DFT results

Crystal & Symmetry & Case & experiment & Method & Remark & Result \\
\hline
CuO2Zn & No. 156 & - & - & PBEsol & - & D_calc 5.838 g/cm3; average nearest-neighbour interatomic distance 1.941 angstrom; cell parameter a 3.179 angstrom; c-axis length 15.69 angstrom; mean distance between the copper site and the 4 closest atoms 1.946 angstrom \\
Ge3Ti5 & No. 193 & -3% [1-100] uniaxial strain, lateral dimensions fixed & - & PBEsol & - & average nearest-neighbour interatomic distance 2.534 angstrom; smallest first-neighbour distance of titanium 2.508 angstrom; distance from Ti to its farthest first-shell neighbor 3.224 angstrom \\
RuNbN2 & R-3m & on the lattice of CrNbN2 & - & LDA & - & density of electronic states g(E) within roughly 0.2 eV on either side of the Fermi level 0.379 states/eV per atom; Fermi-surface average of vF 5.568 10⁵ m/s \\
CdMgO4Zn2 & No. 38 & -2.4% isotropic strain within the (001) plane & - & PBE & - & wavenumber of the lowest-lying optical phonon at the Brillouin zone centre (negative if imaginary) 46.46 cm-1 \\
cesium peroxide & No. 71 & [001] axis strained uniaxially by +1% & - & PBEsol & - & distance from Cs to its farthest first-shell neighbor 3.094 angstrom; average lateral strain -0.249 % \\
MgZn2O3 & P3m1 & - & MgZn2O3 (alloy, P63mc): band gap = 3.99 eV (film, optical transmission) & PBE & - & computed Eg^dir 1.239 eV \\
Li3Nb2O9Ta & No. 8 & - & - & PBEsol & - & CBM effective mass 0.78 m_0 \\
potassium hexachlorotitanate & No. 225 & - & formation enthalpy = -1747 kJ/mol & SCAN & doubtful: it includes the strain energy of another functional's geometry & formation energy per atom -2.07 eV atom⁻¹ \\
lead sesquioxide & No. 14 & - & formation enthalpy = -1.019 eV/atom (298 K) & r2SCAN & - & formation energy per atom -1.14 eV atom⁻¹ \\
NbReV2Zr2 & No. 12 & - & - & PBEsol & - & atomic volume 17.1 Å³ per atom \\
cubic perovskite cesium magnesium fluoride & - & [111] axis strained uniaxially by -3% & - & PBE+D3(BJ) & - & direction-averaged hole mass mh (harmonic mean) 1.235 m_0; elastic strain energy 5.812 meV atom⁻¹; uniaxial normal stress (compression negative) -3.868 GPa \\
Ga3AlO6 & Cm & +1.5% shear strain between [100] and [010] & - & PBE & - & elastic strain energy 0.717 meV atom⁻¹; shearing stress (τ) 1.452 GPa \\
niobium arsenide & No. 109 & at the lattice parameters of NbP & - & CHGNet 0.3.0 (machine-learned potential) & - & Voigt–Reuss–Hill shear modulus 47.97 GPa; VRH-averaged elastic modulus E 136.3 GPa; elastic stiffness constant C11 364.0 GPa; elastic stiffness constant C12 293.6 GPa; elastic stiffness constant C13 265.5 GPa; elastic stiffness constant C33 283.8 GPa \\
Cu9LaMg2 & No. 194 & - & - & MACE-MPA-0 (machine-learned potential) & - & formation energy per atom -0.16 eV atom⁻¹ \\
Pb2SrCaTi4O12 & I4/mmm & on the lattice of Ba2SrCaTi4O12 & - & PBE0 & - & computed band gap Eg 4.01 eV \\
GePb3Sn2 & No. 44 & shear strain of +3% between the [100] and [010] directions & - & revTPSS & - & density of electronic states g(E) within roughly 0.2 eV on either side of the Fermi level 0.249 states/eV per atom \\